Task: estimate the r²SCAN result for PtCoBr6 (C2/m) (no spin) (remark: doubtful: it includes the strain energy of another functional's geometry).
Answer: E − E(FM start) 869.4 meV per Co atom

Task: estimate the GGA-PBEsol result for AgCNSe (Pnnm) (-2.4% biaxial strain in the (010) plane).
Answer: hole conductivity effective mass (directional harmonic mean) 0.642 m_0, total energy per atom referenced to zero strain 3.165 meV/atom and mean in-plane normal stress in the tension-positive convention -0.893 GPa

Q: What does PET-MAD-S 1.6 (machine-learned potential) give for SnZn2Au (P4/mmm)?
A: The elastic stiffness constant C11 is 70.91 GPa, the elastic stiffness constant C12 is 61.42 GPa, the elastic stiffness constant C13 is 62.02 GPa, the elastic stiffness constant C33 is 74.03 GPa and the elastic stiffness constant C44 is -8.07 GPa.

Q: What does GGA-PBEsol give for PdCs2Se2 (Immm) (remark: doubtful)?
A: The electron effective mass is 0.94 m_0.

Q: What does r2SCAN0 give for LiAg2SbSe4 (I-4)?
A: The calculated energy gap is 2.20 eV.

Task: estimate the r²SCAN result for RuLa2LiO6 (P21/c) (-1% uniaxial strain along [100]).
Answer: lattice parameter along the a axis 5.490 Å, length of lattice vector b 5.674 Å, length of lattice vector c 9.572 Å, density ρ 6.539 g/cm3, average nearest-neighbour interatomic distance 2.056 Å and shortest center-to-vertex distance in the Ru coordination polyhedron 1.952 Å
Experimentally, RuLa2LiO6 (P21/c) has a = 5.553, b = 5.601 Å (295 K, powder X-ray diffraction, on the paper's own axes).

Q: What does GGA-PBEsol give for Al5NiPtRu3 (P4mm) (remark: without LO-TO splitting)?
A: The highest phonon wavenumber at q = 0 (without LO–TO splitting) is 379 cm⁻¹.

Q: What does GGA-PBEsol give for tetragonal lanthanum vanadate (+1% uniaxial strain along [100])?
A: The volume is 15.1 Å^3/atom.
Experiment gives unstrained LaVO4 (P21/c) a volume of 13.90 Å³/atom (293 K, diffraction).

Task: estimate the r2SCAN+SOC result for cobalt(II) oxide (CoO) (F-43m) (spins up-up-down-down).
Answer: net magnetization 0.00 μ_B/atom

Task: estimate the MACE-MPA-0 (machine-learned potential) result for Mo4NbN4 (I4/m).
Answer: G_VRH 79.44 GPa, Young's modulus (Voigt–Reuss–Hill average) 219.5 GPa, elastic stiffness constant C11 469.2 GPa, elastic stiffness constant C12 236.9 GPa, elastic stiffness constant C13 186.8 GPa and elastic stiffness constant C33 624.9 GPa

Task: estimate the GGA-PBEsol result for silver aluminum sulfide (AgAlS2) (P42/m).
Answer: calculated minimum direct band gap 3.142 eV
Experimentally, AgAlS2 (I-42d) has a band gap of 3.13 eV (single crystal, room-temperature gap).

Task: estimate the PBEsol+DMFT result for Ni5Fe3 (P4/mmm) (at 9 GPa).
Answer: max. long-lived d moment (PM state) 2.086 μB and largest instantaneous d-shell magnetic moment 2.507 μB